First-principles data

Calculations on Pb$_3$Zn$_3$Sb$_2$WO$_{14}$ (space group No. 150) with r2SCAN meta-GGA yield a calculated lowest direct bandgap of 2.864 eV.

With r2SCAN meta-GGA, we obtain for SnGe5Si2 (space group P3m1) (P3m1 order with 30% unlike pairs) a mass density of 4.768 g/cc, a mean nearest-neighbor separation of 2.444 Å, a unit-cell parameter a of 4.033 Å and a c lattice constant of 26.60 Å.

With B3PW91, we obtain for cubic CsSnI3 (space group Pm-3m) (-2.4% biaxial strain in the (111) plane) a calculated lowest direct bandgap of 1.023 eV.

With PET-OMAD-S (machine-learned potential), we obtain for Sn$_2$Pb$_2$Se$_3$Te (space group No. 123) a frequency of the lowest Γ-point optical mode (negative values denote imaginary frequencies) of -60.52 cm^-1.

Calculations on Sr$_2$HfZrO$_6$ (space group No. 87) (biaxial ε$_∥$ = +0.8%, (001) plane) with HSE06 hybrid DFT yield a calculated lowest direct bandgap of 5.514 eV.

Calculations on hexagonal GaInO$_3$ with DFT (PBEsol) yield a frequency of the lowest Γ-point optical mode (negative values denote imaginary frequencies) of 82.19 cm^-1, an average ε$_∞$ of 4.548 and a mean long-wavelength refractive index of 2.133.

Calculations on CdZnAsI (space group R3m) (-1% biaxial strain in the (0001) plane) with PET-OMAD-S (machine-learned potential) yield a frequency of the lowest Γ-point optical mode (negative values denote imaginary frequencies) of 37.09 cm^-1.

Calculations on cubic perovskite rubidium zinc fluoride (space group No. 221) (biaxial ε$_∥$ = +2%, (110) plane) with r2SCAN meta-GGA yield an average electron effective mass of 0.44 mₑ.

With DFT (PBE), we obtain for rutile MgF2 (space group P42/mnm) a mass density of 3.058 g/cc, a mean nearest-neighbor separation of 2.010 Å, a unit-cell parameter a of 4.684 Å, a c lattice constant of 3.084 Å and an average Mg-site bond length (6 nearest neighbors) of 2.016 Å. Experiment gives it a density of 3.177 g/cm³ (sellaite, X-ray) and a = 4.623, c = 3.052 Å (tetragonal, 298 K).

Calculations on AuGaSeTe (space group No. 156) (external pressure of 2 GPa) with DFT (PBE) yield a density of electronic states g(E) within roughly 0.2 eV on either side of the Fermi level of 0.213 states/eV per atom and an average electron speed at the Fermi level of 2.876 10⁵ m/s.

Calculations on indium antimonide (space group No. 59) (uniaxially strained by -2.25% along [100]) with DFT (PBE) yield a volume of 28.1 Å³/atom. Measurements on unstrained InSb (F-43m) find a volume of 33.85 Å³/atom (diffraction).

With revPBE, we obtain for W$_4$Hf$_3$Si$_5$ (space group No. 8) (remark: doubtful: it includes the strain energy of another functional's geometry) a heat of formation of -0.06 eV atom⁻¹.

With MACE-MPA-0 (machine-learned potential), we obtain for C40 chromium disilicide a volume of 11.9 Å³/atom. Measurements on CrSi2 (P6422) find a volume of 12.02 Å³/atom (diffraction).

With GLLB-SC, we obtain for Hf3TiO8 (space group Immm) a calculated lowest direct bandgap of 4.838 eV.

Calculations on KFeBr4 (space group P4/mmm) with r2SCAN meta-GGA yield a heat of formation of -1.11 eV atom⁻¹.

Calculations on Li$_2$HfWO$_6$ (space group No. 146) with mBJ yield a hole effective mass m$_h$* harmonically averaged over directions of 2.857 mₑ.

With DFT (PBE), we obtain for Ge$_2$Si$_5$C$_5$ (space group No. 8) (external pressure of 16 GPa) (remark: doubtful: the cell isn't fully relaxed) a volume of 11.8 Å³/atom.

With DFT (PBEsol), we obtain for SnSiS$_4$ (space group No. 5) a heat of formation of -0.41 eV atom⁻¹.

With DFT (PBE), we obtain for HfVSi$_2$ (space group No. 166) a density of electronic states g(E) within roughly 0.2 eV on either side of the Fermi level of 0.837 states/eV per atom and an average electron speed at the Fermi level of 2.703 10⁵ m/s.

Calculations on In3AlP3As (space group P3m1) (+0.75% uniaxial strain along [0001]) with GFN1-xTB (tight binding) yield a volume of 25.4 Å³/atom.

Calculations on In$_2$Ga$_2$AlN$_5$ (space group No. 20) (uniaxially strained by +1% along [010]) with DFT (PBE) yield a first-shell N bond distance (max.) of 2.164 Å and a mean lateral strain ε$_{lat}$ of -0.377 %.

With HSE06@PBE, we obtain for InGa$_2$N$_3$ (space group No. 156) (biaxial ε$_∥$ = +1%, (0001) plane) a calculated band gap of 1.40 eV.

Calculations on Zn$_6$STe$_5$ (space group No. 8) (+2% (010) biaxial strain, out-of-plane dimension fixed) with DFT (PBE) yield a mean nearest-neighbor separation of 2.597 Å, a shortest bond length from Te to its first coordination sphere of 2.652 Å and a first-shell Te bond distance (max.) of 2.749 Å.

Calculations on Sr$_2$RuNbO$_6$ (space group No. 123) with DFT (PBE) yield a unit-cell parameter a of 4.033 Å, a c lattice constant of 7.974 Å, a mass density of 5.957 g/cc, a mean nearest-neighbor separation of 2.137 Å, a shortest bond length from Nb to its first coordination sphere of 1.956 Å and a first-shell Nb bond distance (max.) of 2.016 Å.